Calculated properties

Ge1 S4 Sc5 Se1 (C2/m, monoclinic) (+2.4% biaxial strain in the (010) plane) was studied in MACE-MPA-0 (machine-learned potential), where its volume equals 21 Å³ per atom. Within AM05, Cu1 P2 Zr1 (P4/nmm, tetragonal) is found to have a volume of 15 Å³ per atom. ordered Cd0.75Mg0.25S0.5Te0.5 (Pmm2, orthorhombic) (+0.8% biaxial strain in the (100) plane) was studied in BLYP+D3, where its volume equals 29 Å³ per atom. Within r²SCAN, ordered Cd0.5Mg0.5S (I-42d, tetragonal) is found to have a volume of 24 Å³ per atom. Within CHGNet 0.3.0+D3(BJ) (machine-learned potential), C4H6N4O3Se2 (P-1, triclinic) (at 3 GPa) is found to have a volume of 9 Å³ per atom. Within rev-vdW-DF2, Mo1 Pt2 Se3 Te3 (Cm, monoclinic) is found to have a volume of 24 Å³ per atom. ordered Hf0.5Zr0.5Mo3N4 (Fmmm, orthorhombic) was studied in SevenNet-0 (machine-learned potential), where its volume equals 11 Å³ per atom. Mn1 Pb1 Sc1 (Pnma, orthorhombic) was studied in GGA-PBEsol, where its volume equals 20 Å³ per atom. Bi1 Ce1 Te1 (P4/nmm, tetragonal) (-1.5% biaxial strain in the (100) plane) was studied in GGA-PBEsol, where its volume equals 29 Å³ per atom. ordered Mg0.25Hg0.75Se (Pc, monoclinic) (+2% uniaxial strain along [001]) was studied in BEEF-vdW, where its volume equals 31 Å³ per atom. Within r²SCAN, Bi1 Cr1 O3 (Pm-3m, cubic) (remark: not the ground state) is found to have a volume of 11 Å³ per atom. Experiment gives Bi1 Cr1 O3 (C2/c) a volume of 11.77 Å³/atom (50 K, diffraction). Within GGA-PBEsol, MgZn4S3Te2 (R3m) is found to have a volume of 23 Å³ per atom.